Formula; Space group; System; observed; Functional; Remark; Result
MgZnO2; No. 26; uniaxial strain ε = -1% along [100]; -; rigid-ion Morse (force field); without LO-TO splitting; highest optical phonon frequency at Γ 644 1/cm
InGaSeTe; No. 160; (0001) biaxial strain, ε = -2.4%; -; PBE+D3(BJ); -; lowest ω_opt(Γ) (< 0 if imaginary) 41.30 1/cm
cubic perovskite BTO; -; -; volume 12.87 Å³/atom (diffraction); PBE+U; -; average volume per atom 13.1 Å3/atom
KBiNb2O6; No. 38; -; -; PBEsol; -; average volume per atom 13.2 Å3/atom
CdHgSSe; No. 156; (0001) biaxial strain, ε = -3%; -; PBEsol; without LO-TO splitting; highest optical phonon frequency at Γ 268 1/cm
MgZnSSe; No. 156; (0001) biaxial strain, ε = +1.2%; -; HSE06@PBE; -; theoretical energy band gap 3.00 eV
GeSi2N4; No. 9; -3% equibiaxial strain in (001), other strain components zero; -; PBE; -; "E_strain 35.27 meV per atom; average in-plane stress (σ_xx + σ_yy)/2 (tensile > 0) -19.00 GPa"
InAg3Li4S4; No. 215; -; -; HSE06@PBE; -; theoretical lowest direct band-gap energy E_dir 1.688 eV
Ga3Te2Se; -; 2D sheet, in-plane strain: +3%, biaxial; -; PBE; -; theoretical energy band gap 1.19 eV
Sr2PtTeO6; No. 87; -; -; MACE-MPA-0 (machine-learned potential); -; average volume per atom 14.0 Å3/atom
SbB3N4; No. 25; under 1.5 GPa; -; LDA; -; theoretical energy band gap 0.00 eV
Cd3ZnS4; No. 215; (001) biaxial strain, ε = -0.5%; -; HSE06@PBE; -; theoretical lowest direct band-gap energy E_dir 2.316 eV